First-principles data

PBEsol predicts that the indium aluminum nitride In2AlN3 (space group I4/mmm, #139) has a cell volume per atom of 11.3 Å³/atom.
rev-vdW-DF2 predicts that SbSc3Se6 (space group P21/m, #11) has a cell volume per atom of 23.6 Å³/atom.
MACE-MPA-0 (machine-learned potential) predicts that AsIn8PS4 (space group Amm2, #38) has a cell volume per atom of 26.4 Å³/atom.
PBEsol gives orthorhombic CaO3V a cell volume per atom of 10.4 Å³/atom.
r2SCAN predicts that VCo2 intermetallic (space group Immm, #71) (remark: doubtful) has a cell volume per atom of 11.4 Å³/atom.
MACE-MPA-0 (machine-learned potential) predicts that the sodium gallium iodide Na2GaI3 (space group C2/m, #12) (C2/m-ordered) has a cell volume per atom of 35.8 Å³/atom.
r2SCAN gives Nb2Ru3IrCo2 intermetallic (space group Pmm2, #25) (10 GPa) a cell volume per atom of 13.3 Å³/atom.
r2SCAN gives the hafnium gallium carbide Hf2GaC (space group R3m, #160) (4 GPa) a cell volume per atom of 15.8 Å³/atom.
MACE-MPA-0 (machine-learned potential) predicts that Ca2ScAgS4 (space group P2/m) has a cell volume per atom of 21.3 Å³/atom.
HSE06 predicts that the lithium silver fluoride Li2AgF3 (space group P-3m1, #164) has a cell volume per atom of 10.2 Å³/atom.
r2SCAN predicts that HfNi5 intermetallic (space group Cmmm, #65) has a cell volume per atom of 11.9 Å³/atom.
PET-MAD-S 1.6 (machine-learned potential) gives C4HfNbTaTi (space group P-1, #2) a cell volume per atom of 11.2 Å³/atom.
r2SCAN gives LaCoGe (space group P4/nmm) (-2.25% biaxial strain in the (001) plane) (remark: doubtful: it relaxed to a cell whose proportions differ from the given one's by over 8%) a cell volume per atom of 20.8 Å³/atom. As measured, unstrained LaCoGe (P4/nmm) has a volume of 20.60 Å³/atom (diffraction).
r²SCAN+D4 gives the cadmium mercury telluride Cd2HgTe3 (space group P3m1, #156) a cell volume per atom of 34.9 Å³/atom.
AM05 predicts that the indium ruthenium nickel carbide InRuNi2C (space group P4/mmm, #123) has a cell volume per atom of 12.0 Å³/atom.
r2SCAN predicts that BaMnOsO6 (space group P312) has a cell volume per atom of 14.4 Å³/atom.
PBEsol predicts that the cesium uranium selenide Cs2USe4 (space group I4/mmm, #139) has a cell volume per atom of 36.7 Å³/atom.
r2SCAN gives O7Sc2Si2 (space group P21/c, #14) a cell volume per atom of 11.4 Å³/atom. Experimentally, O7Sc2Si2 (C2/m) has a volume of 11.47 Å³/atom (diffraction).
PBEsol predicts that Zr3In2S6 (space group C2/m) (-2.25% biaxial strain in the (010) plane) has a cell volume per atom of 21.7 Å³/atom.
r2SCAN predicts that CuPtNi2Al2 intermetallic (space group Amm2, #38) (-0.8% [001] uniaxial strain) has a cell volume per atom of 12.4 Å³/atom.
r2SCAN gives the hafnium palladium silicide Hf3PdSi3 (space group C2/m, #12) a cell volume per atom of 16.7 Å³/atom.
PBEsol gives the barium ruthenium mercury oxide Ba2RuHgO6 (space group Fm-3m, #225) a cell volume per atom of 14.5 Å³/atom.
PET-OMat-S (machine-learned potential) predicts that MnAlB (space group C2/m) (+3.6% biaxial strain in the (001) plane) has a cell volume per atom of 10.9 Å³/atom.
rigid-ion Morse (force field) gives the nickel chromium tin oxide NiCr2SnO6 (space group R3, #146) (+1.5% (11-20) biaxial strain) a cell volume per atom of 10.7 Å³/atom.